{"compound": "ThSbTe", "space_group": "P4/nmm", "method": "r2SCAN+rVV10", "crystal density [g/cc]": 8.94, "energy relative to competing phases [meV per atom]": -50, "E_coh [eV atom⁻¹]": 5.11, "density of states at the Fermi level [per eV per atom]": 0.41}
{"compound": "L12 FePt₃", "space_group": "Pm3̄m", "measured": "density 18.41 g/cm³ (isoferroplatinum, calculated from X-ray cell)", "method": "r2SCAN meta-GGA", "crystal density [g/cc]": 18.17, "energy relative to competing phases [meV per atom]": -32, "E_coh [eV atom⁻¹]": 5.73, "density of states at the Fermi level [per eV per atom]": 0.73}
{"compound": "BaPtV₂O₈", "space_group": "C2/m", "method": "HSE06 hybrid DFT", "calculated smallest valence-to-conduction band separation at the same k-point [eV]": 3.47}
{"compound": "Ag3PSe4", "space_group": "Pmn21", "method": "HSE06 hybrid DFT", "calculated smallest valence-to-conduction band separation at the same k-point [eV]": 1.54}
{"compound": "Pb", "space_group": "Fm-3m", "system": "(111) surface", "measured": "Pb (fcc, Fm-3m): mean surface energy 0.61 J/m² (value for 0 K)", "method": "r2SCAN+rVV10", "surface energy σ [J/m^2]": 0.5}
{"compound": "beryllium difluoride (BeF₂)", "space_group": "P6/m", "measured": "BeF2 (P6222): volume 12.43 Å³/atom (diffraction)", "method": "r2SCAN+rVV10", "V/N [A^3/atom]": 15}
{"compound": "rubidium niobate (RbNbO₃)", "space_group": "Pm3̄m", "measured": "RbNbO3 (P-1): volume 17.27 Å³/atom (diffraction)", "method": "HSE06 hybrid DFT", "V/N [A^3/atom]": 13}
{"compound": "NaAuTe", "space_group": "Cmme", "method": "r2SCAN meta-GGA", "remark": "without LO-TO splitting", "highest-frequency Γ mode without LO–TO splitting [cm-1]": 195}
{"compound": "La₃H₂S₂", "space_group": "R3̄m", "method": "r2SCAN meta-GGA", "V/N [A^3/atom]": 21}
{"compound": "KHoTi₂O₆", "space_group": "Pbcm", "method": "r2SCAN meta-GGA", "electronic contribution to the dielectric constant": 5.31, "frequency of the lowest Γ-point optical mode [cm-1]": 65, "highest phonon frequency at Γ with the non-analytical term correction [cm-1]": 842, "mean infrared-active phonon frequency [cm-1]": 154}
{"compound": "Sr₂CdAs₂", "space_group": "Cmc2₁", "method": "r2SCAN meta-GGA", "electron band mass [m₀]": 0.15}
{"compound": "full-Heusler Ba₂AuSb", "method": "HSE06 hybrid DFT", "net magnetic moment μ [μB/atom]": 0.0}